Simulation summary

| compound | symmetry | case | experiment | theory | remark | result |
|---|---|---|---|---|---|---|
| magnesium manganese sulfide (MgMn4S6) | R-3, #148 | biaxial ε∥ = -1.2%, (0001) plane | - | DFT-PBEsol | - | N(E) within ~0.4 eV of EF 0.567 states/eV per atom; spin polarization ratio near the Fermi energy -1.22 %; largest local spin magnetic moment μ_spin 2.996 Bohr magnetons; strain energy 1.579 meV atom⁻¹; ⟨σ∥⟩ (tension positive) -1.405 GPa |
| GaBCO | - | nanosheet | - | AM05 | doubtful | ionization energy 5.95 eV |
| zinc telluride | - | - | bulk modulus = 51 GPa (zincblende) | DFT-PBE | - | compression modulus 44 GPa |
| magnesium lead selenide (MgPbSe2) | R3m, #160 | - | - | r²SCAN0 | - | computed band gap 2.46 eV |
| Ga4Se3Te3 | P2/m, #10 | - | - | SevenNet-l3i5 (machine-learned potential) | doubtful: it includes the strain energy of another functional's geometry | formation energy per atom -0.29 eV per atom |
| magnesium zinc oxide (Mg3ZnO4) | Pmmm, #47 | uniaxially strained by -3% along [100] | - | HSE06@PBE | - | computed band gap 5.08 eV |
| AgSbTi2O6 | R3, #146 | biaxial ε∥ = -1.5%, (0001) plane | - | DFT-PBE | - | electron effective mass m* 1.25 m_e |
| Si8C7Ge | P3m1, #156 | at 2 gigapascals | - | rev-vdW-DF2 | - | N(E) within ~0.4 eV of EF 0.108 states/eV per atom |
| InGaSbAs3 | P3m1 | - | - | hybrid DFT (HSE06) | - | computed band gap 0.00 eV |
| nickel bromide | R-3m, #166 | biaxial ε∥ = +2.4%, (0001) plane | unstrained NiBr2 (R-3m): ordered moment = 2 μB (for Ni) | DFT (LDA) | - | largest local spin magnetic moment μ_spin 1.342 Bohr magnetons |
| BaB2C6 | Amm2, #38 | - | - | DFT-PBE | - | reciprocal of the direction-averaged inverse hole effective mass 0.280 m_e |
| Mg-Dy-Ni compound MgDy4Ni | F-43m, #216 | - | a = 13.551 Å (X-ray diffraction) | DFT-PBE | - | unit-cell parameter a 13.58 angstrom |
| Y2ScInN4 | R3m | -1.2% biaxial strain in the (11-20) plane | - | PET-MAD-S 1.6+D3(BJ) (machine-learned potential) | - | strain energy 4.319 meV atom⁻¹; ⟨σ∥⟩ (tension positive) -4.535 GPa |
| B2 MgLi | Pm-3m | - | - | DFT-PBEsol | - | cell volume per atom 19.9 Å³/atom |
| scandium zinc indium oxide (ScZnInO4) | R3m, #160 | uniaxially strained by -1.6% along [11-20] | - | SevenNet-l3i5+D3(BJ) (machine-learned potential) | - | cell volume per atom 12.8 Å³/atom |
| fluorite MgF2 | Fm-3m | - | MgF2 (P42/mnm): band gap = 12.0 eV | rSCAN | - | computed band gap 7.37 eV |
| Ti-Nb-Co-Al compound TiNbCoAl3 | Amm2, #38 | - | - | SevenNet-0 (machine-learned potential) | doubtful: it relaxed to a cell whose proportions differ from the given one's by over 8% | lowest Γ-point phonon frequency excluding acoustic modes (imaginary reported as negative) 80.29 1/cm |
| W2SSe3 | P-6m2 | P-6m2 order with 15% unlike pairs | - | PBE+D3(BJ) | - | theoretical density 9.168 g/cm^3; mean nearest-neighbor separation 2.504 angstrom; unit-cell parameter a 3.247 angstrom; lattice parameter c 25.27 angstrom |
| cadmium tin magnesium oxide (CdSnMgO3) | Pmm2, #25 | at 12 gigapascals | - | PET-OMat-S (machine-learned potential) | - | cell volume per atom 12.4 Å³/atom |
| rock-salt indium nitride | Fm-3m, #225 | biaxial ε∥ = +0.75%, (001) plane | unstrained InN (P63mc): volume = 15.39 Å³/atom (diffraction) | RPBE | - | cell volume per atom 13.4 Å³/atom |
| lithium carbide (LiC) | Immm, #71 | - | - | DFT-PBEsol | - | lowest Γ-point phonon frequency excluding acoustic modes (imaginary reported as negative) 290.5 1/cm; orientationally averaged electronic relative permittivity εr,∞ 3.430; directionally averaged long-wavelength refractive index 1.852 |
| Pd4SiGe3 | R3 | - | - | DFT-PBE | - | Fermi-level density of states 0.333 states/eV per atom |
| thallium aluminum antimonide (TlAlSb2) | P-4m2, #115 | - | - | vdW-DF-cx | - | compression modulus 42 GPa |
| PtNi3Ge4 | Cmmm | - | - | DFT-PBEsol | without LO-TO splitting | highest Γ-point phonon frequency 215 1/cm |
| Mo4S7Se | Cm, #8 | uniaxially strained by +1% along [010] | - | r²SCAN+D3(BJ) | - | strain energy 1.088 meV atom⁻¹; σ (uniaxial, tension positive) 2.033 GPa |
| Ni-Ag-Hg compound NiAg2Hg | C2/m, #12 | biaxial ε∥ = -0.8%, (100) plane | - | MACE-MPA-0 (machine-learned potential) | - | cell volume per atom 17.1 Å³/atom |
| Zr4CN3 | Pm-3m, #221 | biaxial ε∥ = -2.4%, (001) plane | - | DFT-PBE | - | N(E) within ~0.2 eV of EF 0.277 states/eV per atom |
| Fe-Co-Pt-Ni compound Fe5CoPtNi | P4/mmm, #123 | uniaxially strained by -1.6% along [010] | - | DFT-PBEsol | - | computed band gap 0.00 eV |
| Co-Pt-Cu compound CoPt2Cu | P-6m2, #187 | - | - | EAM (force field) | without LO-TO splitting | highest Γ-point phonon frequency 266 1/cm |
| Sc-Ti-Ta-Ga compound ScTi4TaGa8 | C2/m, #12 | uniaxially strained by -3% along [001] | - | DFT-PBE | - | unit-cell parameter a 8.509 angstrom; b lattice parameter 6.615 angstrom; lattice parameter c 8.251 angstrom; theoretical density 7.077 g/cm^3; mean nearest-neighbor separation 2.616 angstrom; shortest Ti nearest-neighbour distance 2.661 angstrom |
| strontium titanate | Amm2, #38 | biaxial ε∥ = -1%, (010) plane | unstrained SrTiO3 (Pm-3m): volume = 11.85 Å³/atom (diffraction) | MACE-MPA-0 (machine-learned potential) | - | cell volume per atom 12.2 Å³/atom |
| MnWO4 | P2/c | spins alternating (001) planes | - | DFT-PBEsol | - | computed Eg^dir 1.072 eV |